CuBaSiTe₃ [Pc] by hybrid DFT (HSE06) → calculated bandgap energy 2.15 eV [measured: CuBaSiTe3 (monoclinic): band gap = 1.65 eV]
AlPt₂ [Pnma] by hybrid DFT (HSE06) → calculated bandgap energy 0.00 eV
Ta₁₂Ag₃LiO₃₂ [P222] by hybrid DFT (HSE06) → calculated bandgap energy 3.77 eV
CsCuO [I4/mmm] by hybrid DFT (HSE06) → calculated bandgap energy 2.47 eV
WZn₃N₄ [Pmm2] by hybrid DFT (HSE06) → calculated bandgap energy 1.77 eV [measured: WZn3N4 (Pmn21): band gap = 4.0 eV (powder, diffuse reflectance)]
AlIn₃O₆ [Ia3̄] by hybrid DFT (HSE06) → calculated bandgap energy 3.09 eV
GaCdAgTe₃ [Cm] by HSE06+D3 → calculated bandgap energy 0.84 eV
CuRh₃Sc₄ [Im3̄m] by DFT (r2SCAN) → calculated bandgap energy 0.00 eV
Rb2Pb2Se3 [P21/c] by hybrid DFT (HSE06) → calculated bandgap energy 1.62 eV
BaBr4 [P-1] by hybrid DFT (HSE06) → calculated bandgap energy 2.97 eV
BiLiO₂ [Ibam] by hybrid DFT (HSE06) → calculated bandgap energy 3.13 eV
TiHfN [P3̄m1] by DFT (r2SCAN) → calculated bandgap energy 0.00 eV
BiTlO₃ [R3̄] by hybrid DFT (HSE06) → calculated bandgap energy 2.05 eV
gamma-CuBr [F4̄3m] by an optimally tuned hybrid with spin-orbit coupling → calculated bandgap energy 2.93 eV [measured: band gap = 3.05 eV (zinc blende, 298 K)]
InIrLi₂ [F4̄3m] by DFT (r2SCAN) → calculated bandgap energy 0.00 eV
C2F4 [P21/c] by r2SCAN+rVV10 → calculated bandgap energy 5.50 eV
Ca8Mg8(AsO4)7(SeO4)F8 [C2] by r2SCANh → calculated bandgap energy 2.40 eV
Cd₃MgTe₄ [P4̄3m] by G0W0 with spin-orbit coupling → calculated bandgap energy 2.06 eV
RuBa₃O₆ [P2₁/c] by r2SCAN+rVV10 → calculated bandgap energy 0.11 eV
NbMg₂N₃ [C2/c] by DD-RSH-CAM with spin-orbit coupling → calculated bandgap energy 2.80 eV
K2Dy4Cu4S9 [C2/m] by hybrid DFT (HSE06) (remark: 4f levels left out) → calculated bandgap energy 1.78 eV
Ba3MgNb2O9 [P63/mmc] by hybrid DFT (HSE06) → calculated bandgap energy 4.57 eV
Mg3Ru2O7 [C2/m] by DFT (r2SCAN) → calculated bandgap energy 0.29 eV
AlTi₄Ge₇ [I4̄m2] by DFT (r2SCAN) → calculated bandgap energy 0.00 eV